Crystal; Space group; Case; Method; Remark; Result; measured
W; Im-3m; -; PBE; -; "density of states within about 0.2 eV of the Fermi energy 0.448 states/eV per atom; average vF 8.018 10⁵ m/s; Voigt–Reuss–Hill shear modulus 148.5 GPa; Young's modulus (Voigt–Reuss–Hill average) 383.3 GPa; second-order elastic constant C11 513.0 GPa; second-order elastic constant C12 200.6 GPa"; shear modulus = 150 GPa (approximate), Young's modulus = 407 GPa (bcc, 293 K), C11 = 522.4 GPa (single crystal, 300 K), C12 = 205 GPa (cubic, single crystal, 298 K, adiabatic)
tetragonal B2PN; No. 115; -; PBEsol; -; orientationally averaged effective hole mass (harmonic average) 0.264 mₑ; -
MoWSe4; -; free-standing 2D crystal; Stillinger-Weber (force field); without LO-TO splitting; highest-frequency Γ mode without LO–TO splitting 392 cm^-1; -
rhombohedral LiHV2O6; No. 146; -; PBE; -; frequency of the lowest Γ-point optical mode (negative values denote imaginary frequencies) -1504 cm^-1; -
trigonal GaYN2; No. 156; -; GW (G0W0@PBE); -; calculated min. direct gap 1.638 eV; -
molybdenum ditelluride; -; free-standing 2D crystal, +1% biaxial strain in its plane; MACE-MPA-0 (machine-learned potential); -; "strain energy per atom 2.896 meV/atom; average in-plane stress σ2D (+ tensile, − compressive) 1.263 N/m"; -
orthorhombic NbTiSi2; No. 71; -; PET-MAD-S 1.6 (machine-learned potential); without LO-TO splitting; highest-frequency Γ mode without LO–TO splitting 375 cm^-1; -
orthorhombic SnSiO4; No. 31; -; r2SCAN; -; calculated min. direct gap 2.373 eV; -
trigonal Hf3WSe2Te6; No. 156; -; LDA; -; density of states within about 0.4 eV of the Fermi energy 0.446 states/eV per atom; -
tetragonal Ti2BiLiO6; No. 123; -; r2SCAN; -; heat of formation -2.55 eV/atom; -
VPtTe4; P2/m; +1.5% uniaxial strain along [001]; LDA; -; magnetic moment per atom 0.26 Bohr magnetons per atom; -
ThSb2; P4/nmm; -; r2SCAN+SOC; -; mean atomic volume 29.8 A^3/atom; volume = 28.97 Å³/atom (diffraction)
orthorhombic CrTaN2; No. 25; -; PET-OMat-S (machine-learned potential); -; bulk modulus B 282 GPa; -
rhombohedral CrCsS2; No. 166; -; PW91+U; -; largest local magnetic moment (spin contribution) 3.033 Bohr magnetons; -
rhombohedral Al2Cd4AuIr; No. 160; -; PBEsol; -; "calculated density 9.603 g/cm3; mean distance to the closest neighbouring atom 2.699 Å; unit-cell parameter a 4.360 Å; cell length c 28.13 Å; mean Au-site bond distance (CN = 6) 2.877 Å"; -
CsCl-type ruthenium monosilicide; No. 221; -; PBEsol; -; "calculated density 8.701 g/cm3; mean distance to the closest neighbouring atom 2.520 Å; unit-cell parameter a 2.910 Å; mean Si-site bond distance (CN = 8) 2.520 Å"; density = 8.5 g/cm³ (β, B2), a = 2.9 Å (α, CsCl type)